Calculated properties

Au<sub>2</sub>BaP<sub>4</sub> (Fddd) | r2SCAN+rVV10 | energy of formation: -0.57 eV per atom
In<sub>2</sub>ErPm (Fm-3m) | r2SCAN | energy of formation: -0.60 eV per atom
SrSn2P2 (R-3m) | vdW-DF3-opt2 | energy of formation: -0.59 eV per atom
TlFe2S3 (Cmcm), no spin | r2SCAN+rVV10 | energy of formation: -0.31 eV per atom
InMgPS (Pmn2<sub>1</sub>) | HSE06 | energy of formation: -0.91 eV per atom
LiLaBi2 (P4/nmm) | r2SCAN | energy of formation: -0.89 eV per atom
AlB2-type CaSi<sub>2</sub> (P6/mmm) | r2SCAN | energy of formation: -0.33 eV per atom [observed: CaSi2 (R-3m): formation enthalpy -113 kJ/mol (give or take 0.017, at 298 K, from vapour pressures by Knudsen effusion)]
MgCs<sub>2</sub>H<sub>4</sub> (C2/m) | r2SCAN+rVV10 | energy of formation: -0.33 eV per atom